InSc2Al4N7 (R3m), -2% biaxial strain in the (0001) plane / r2SCAN meta-GGA / mean atomic volume: 12 Å³ per atom
trigonal zirconium titanium tin sulfide (Zr₂TiSnS₈) (P3̄m1) / rev-vdW-DF2 / mean atomic volume: 22 Å³ per atom
rhombohedral gallium scandium nitride (GaSc₇N₈) (R3̄m) / DFT (PBEsol) / mean atomic volume: 11 Å³ per atom
tetragonal TlAlPo₂ (I4/mcm), +4.5% (001) biaxial strain / HSE06 hybrid DFT / mean atomic volume: 36 Å³ per atom
tetragonal CeIrAl₄Ga₂ intermetallic (P4/mmm) / DFT (PBEsol) / mean atomic volume: 18 Å³ per atom
C6H10N2O4 (Ibam), at 1.5 GPa / CHGNet 0.3.0+D3(BJ) (machine-learned potential) / mean atomic volume: 7 Å³ per atom; vs measured: C6H10N2O4 (Ibam) at ambient pressure: volume = 8.17 Å³/atom (293 K, diffraction)
Ca2IrNi3P4 (P-4m2) / DFT (PBEsol) / mean atomic volume: 14 Å³ per atom
Ti2Pd3NiGe3 (Amm2), -2.25% biaxial strain in the (001) plane / r2SCAN meta-GGA / mean atomic volume: 15 Å³ per atom
MgSc4Al5 (P4/mmm), +3% biaxial strain in the (001) plane / PET-MAD-S 1.6 (machine-learned potential) / mean atomic volume: 19 Å³ per atom
triclinic Cu₈SiGe₃S₁₂ (P1) / DFT (PBEsol) / mean atomic volume: 19 Å³ per atom
tetragonal lutetium scandium silicide (LuScSi) (I4/mmm) / r2SCAN meta-GGA / mean atomic volume: 22 Å³ per atom
orthorhombic SrCaIrPtSn₄ (Amm2), +0.5% (001) biaxial strain / r2SCAN meta-GGA / mean atomic volume: 24 Å³ per atom
monoclinic tin chromium telluride (Sn₂CrTe₆) (C2/m) / rev-vdW-DF2 / mean atomic volume: 30 Å³ per atom
rhombohedral Nb₂V₃Fe intermetallic (R3̄m) / SevenNet-0 (machine-learned potential) / mean atomic volume: 15 Å³ per atom
monoclinic In₂Ga₃P₄As (Cm) / SevenNet-0 (machine-learned potential) / mean atomic volume: 23 Å³ per atom
rhombohedral CdAl₄P₄Se (R3m) / DFT (PBEsol) / mean atomic volume: 22 Å³ per atom
monoclinic magnesium cadmium telluride (MgCd₂Te₃) (Cc), uniaxially strained by -0.5% along [010] / HSE06 hybrid DFT / mean atomic volume: 35 Å³ per atom
tetragonal yttrium nickel indium germanide (Y₂Ni₃InGe₄) (P4̄m2) / DFT (PBEsol) / mean atomic volume: 17 Å³ per atom
Ti2TaC (P63/mmc), at 20 GPa / HSE06 hybrid DFT / mean atomic volume: 13 Å³ per atom
PuMg2 (Fd-3m) / DFT-LDA / mean atomic volume: 23 Å³ per atom
La4Ti3O12 (R-3), -2% biaxial strain in the (11-20) plane / DFT (PBEsol) / mean atomic volume: 12 Å³ per atom; vs measured: unstrained La4Ti3O12 (R-3): volume = 12.33 Å³/atom (diffraction)
hexagonal NaPuCO₅ (P6₃/mmc), +3.6% (112̄0) biaxial strain / PET-OMat-S (machine-learned potential) / mean atomic volume: 14 Å³ per atom
SrNbNO2 (Ima2) / r2SCAN meta-GGA / mean atomic volume: 13 Å³ per atom
rhombohedral BaPb₃ intermetallic (R3̄m), -0.8% (0001) biaxial strain / PET-OMat-S (machine-learned potential) / mean atomic volume: 34 Å³ per atom
chalcopyrite AgGaS2 (I-42d), +3% uniaxial strain along [100] / MACE-MPA-0+D3(BJ) (machine-learned potential) / mean atomic volume: 21 Å³ per atom; vs measured: unstrained AgGaS2 (I-42d): volume = 21.15 Å³/atom (diffraction)
Hg3BeTe4 (R3m) / DFT (PBEsol) / mean atomic volume: 31 Å³ per atom
orthorhombic Ag₃Cu₃Pt intermetallic (Cmcm) / EAM (force field) / mean atomic volume: 14 Å³ per atom
monoclinic In₅GaAs₂Sb₄ (Cm) / PET-OMat-S (machine-learned potential) / mean atomic volume: 33 Å³ per atom
orthorhombic V₄Cu intermetallic (Fmmm), 12 GPa / DFT (PBEsol) / mean atomic volume: 12 Å³ per atom
monoclinic C₂₄H₁₆N₂ (P2₁/c) / SevenNet-l3i5+D3(BJ) (machine-learned potential) / mean atomic volume: 9 Å³ per atom; vs measured: volume = 9.37 Å³/atom (113 K, diffraction)
monoclinic In₃SnBi intermetallic (P2₁/m) / MACE-MPA-0 (machine-learned potential) (remark: doubtful: it relaxed to a cell whose proportions differ from the given one's by over 8%) / mean atomic volume: 29 Å³ per atom
rhombohedral molybdenum vanadium sulfide (MoVS₄) (R3m) / rev-vdW-DF2 / mean atomic volume: 17 Å³ per atom